Calculated properties

## bismuth telluride (Bi2Te3) (C2/c, No. 15)
DFT (LDA) results
average volume per atom: 33 Å³ per atom
measured: Bi2Te3 (R-3m): volume 33.95 Å³/atom (diffraction)

## Ca2Ta2O7 (Fd-3m), -0.75% biaxial strain in the (111) plane
DFT-PBEsol results
average volume per atom: 13 Å³ per atom
measured: unstrained Ca2Ta2O7 (Fd-3m): volume 12.67 Å³/atom (diffraction)

## cubic rubidium selenide
SCAN results
average volume per atom: 43 Å³ per atom
measured: volume 42.97 Å³/atom (diffraction)

## OsCrO4 (C2/m, No. 12)
PBE+U results
average volume per atom: 11 Å³ per atom

## InAu7O4 (C2/m, No. 12), +3% (100) biaxial strain
TPSS results
average volume per atom: 19 Å³ per atom

## PbZrCSe (R3m, No. 160)
rev-vdW-DF2 results
average volume per atom: 23 Å³ per atom

## Ga4AlAsPSb3 (P1), P1 order with 80% unlike pairs
DFT-PBE results
average volume per atom: 27 Å³ per atom

## Cs2Ca2Cl5Br (Cmmm, No. 65)
DFT-PBEsol results
average volume per atom: 32 Å³ per atom

## titanium arsenide (TiAs) (Fm-3m, No. 225)
DFT (LDA) results
average volume per atom: 16 Å³ per atom

## Sb2STe2 (Cm, No. 8), pressure: 3 GPa
r²SCAN+D3(BJ) results
average volume per atom: 28 Å³ per atom

## low cristobalite (silica)
DFT (LDA) results
average volume per atom: 13 Å³ per atom
measured: volume 14.36 Å³/atom (301 K, diffraction)

## ordered Mg0.8Zn0.2O (R-3m, No. 166)
SevenNet-0 (machine-learned potential) results
average volume per atom: 10 Å³ per atom

## Ru2NiSi6 (Immm, No. 71)
DFT-PBE results
average volume per atom: 14 Å³ per atom

## YHF (F-43m, No. 216), pressure: 12 GPa
MACE-MPA-0 (machine-learned potential) results
average volume per atom: 12 Å³ per atom

## wurtzite InN (P63mc)
DFT-PBEsol results
average volume per atom: 15 Å³ per atom
measured: volume 15.39 Å³/atom (diffraction)

## In2GaSe3 (P-3m1)
revPBE results
average volume per atom: 26 Å³ per atom